Computed values

* TiCu<sub>2</sub>Al intermetallic (Fm-3m, No. 225): HSE06 cell volume per atom 14 Å³/atom [lab value: volume = 13.66 Å³/atom (diffraction)]
* KPbTa₂O₆ (Fm3̄m), uniaxial strain ∥ [110]: -1%: r2SCAN cell volume per atom 13 Å³/atom
* CaSr<sub>3</sub>Pd intermetallic (I4mm, No. 107): HSE06 ΔH<sub>f</sub> -0.3 eV atom⁻¹
* TaTi2W3Al2 (C2): LDA (remark: doubtful: it includes the strain energy of another functional's geometry) ΔH<sub>f</sub> -0.1 eV atom⁻¹
* CuMgO₂ (I4mm), cell parameters taken from MgSnO₂: vdW-DF3-opt2 calculated band gap 0.0 eV
* CrMoN2 (P4/mmm): r2SCAN (remark: doubtful) net magnetic moment μ 0.3 Bohr magnetons per atom
* C<sub>10</sub>H<sub>8</sub>BF<sub>2</sub>N<sub>2</sub> (P-1, No. 2): PET-MAD-S 1.6+D3(BJ) (machine-learned potential) cell volume per atom 10 Å³/atom
* Ni<sub>2</sub>Co<sub>4</sub>Al<sub>3</sub> intermetallic (P-3m1, No. 164): PBEsol+DMFT maximum long-time d-shell magnetic moment in the paramagnetic phase 0.598 Bohr magnetons, largest instantaneous d-shell magnetic moment 1.479 Bohr magnetons, quasiparticle mass enhancement factor m*/m<sub>b</sub> 2.033
* Ru<sub>3</sub>Ni intermetallic (Imm2, No. 44): HSE03 calculated band gap 0.0 eV
* In<sub>4</sub>GaP<sub>3</sub>As<sub>2</sub> (Cm, No. 8): PBEsol ΔH<sub>f</sub> -0.2 eV atom⁻¹
* MgSb<sub>2</sub>O<sub>6</sub> (C2/m, No. 12): CHGNet 0.3.0+D3(BJ) (machine-learned potential) minimum optical phonon frequency ω<sub>min</sub> at the Γ point (imaginary modes negative) -42.13 1/cm
* CaZnSi (calcium zinc silicide) (P-6m2, No. 187): WC density of states within about 0.2 eV of the Fermi energy 0.426 states/eV per atom, mean carrier speed at the Fermi energy 4.894 10⁵ m/s
* Cd3HgS4 (Pmm2): LDA calculated band gap 0.5 eV
* Co<sub>2</sub>B (cobalt boride) (I4/mcm, No. 140), +2.4% equibiaxial strain in (001), other strain components zero: r2SCAN density of states within about 0.2 eV of the Fermi energy 0.549 states/eV per atom, spin polarization near the Fermi level -61.57 %, largest atomic spin magnetic moment 1.497 Bohr magnetons [lab value: unstrained Co2B (I4/mcm): ordered moment = 0.764 μB (for Co, saturation magnetization)]
* MoPd<sub>4</sub>Ag intermetallic (Pmmm, No. 47), +2.4% equibiaxial strain in (010), other strain components zero: optPBE-vdW density of states within about 0.2 eV of the Fermi energy 0.630 states/eV per atom, energy difference ΔE with respect to the unstrained lattice 17.92 meV/atom, mean in-plane stress (negative in compression) 7.129 GPa
* Be<sub>4</sub>ZnTe<sub>5</sub> (beryllium zinc telluride) (I-4m2, No. 119): PBEsol ΔH<sub>f</sub> -0.3 eV atom⁻¹
* ZrMo<sub>2</sub>SnSe<sub>8</sub> (zirconium molybdenum tin selenide) (P2/m, No. 10), at a pressure of 2 GPa: rev-vdW-DF2 cell volume per atom 22 Å³/atom
* lithium niobite (LiNbO<sub>2</sub>), +3% uniaxial deformation along [1-100], cell otherwise fixed: mTASK electron effective mass m* 1.15 m_0
* MgAu5Sn (P4/mmm): BLYP cell volume per atom 22 Å³/atom
* Yb<sub>2</sub>CN<sub>2</sub>O<sub>2</sub> (P-3m1, No. 164): PBEsol cell volume per atom 13 Å³/atom
* double perovskite La<sub>2</sub>FeCoO<sub>6</sub> (R-3, No. 148): LDA net magnetic moment μ 0.5 Bohr magnetons per atom
* Rb<sub>2</sub>NaSmCl<sub>6</sub> (rubidium sodium samarium chloride) (Fm-3m, No. 225): PET-OMat-S (machine-learned potential) ΔH<sub>f</sub> -2.3 eV atom⁻¹
* InGaAlSe<sub>3</sub> (indium gallium aluminum selenide) (Cm, No. 8): HSE06+D3(BJ) calculated smallest direct gap 2.204 eV
* Sc<sub>3</sub>Te<sub>4</sub> (scandium telluride) (C2/m, No. 12): PET-OMat-S (machine-learned potential) minimum optical phonon frequency ω<sub>min</sub> at the Γ point (imaginary modes negative) 71.73 1/cm
* InSnO<sub>3</sub> (indium tin oxide) (P-31m, No. 162): HSE06 ΔH<sub>f</sub> -1.5 eV atom⁻¹
* IrPt<sub>3</sub> intermetallic (P4/nmm, No. 129): r2SCAN (remark: doubtful: it includes the strain energy of another functional's geometry) ΔH<sub>f</sub> 0.0 eV atom⁻¹
* Mg<sub>2</sub>Zn<sub>2</sub>STe<sub>3</sub> (R3m, No. 160): HSE06 compression modulus 44 GPa
* B2NSb, sheet, +0.75% biaxial strain in its plane: r2SCAN minimum optical phonon frequency ω<sub>min</sub> at the Γ point (imaginary modes negative) 130.0 1/cm
* Sc<sub>3</sub>GaSe<sub>3</sub>S<sub>3</sub> (R3, No. 146): r2SCAN hole effective mass m<sub>h</sub>* harmonically averaged over directions 0.520 m_0
* Ru<sub>3</sub>Cu<sub>2</sub>Co<sub>7</sub> intermetallic (P3m1, No. 156), keeping the Ru<sub>3</sub>Al<sub>2</sub>Co<sub>7</sub> lattice: BEEF-vdW net magnetic moment μ 0.8 Bohr magnetons per atom
* Ti6CoS2 (P-62m), +1.8% shear strain between [0001] and [1-100]: r2SCAN calculated band gap 0.0 eV
* Cu<sub>3</sub>AsSe<sub>4</sub> (I-42m, No. 121), sheared by +5.4% between the [100] and [001] axes: HSE06 density of states within about 0.2 eV of the Fermi energy 0.064 states/eV per atom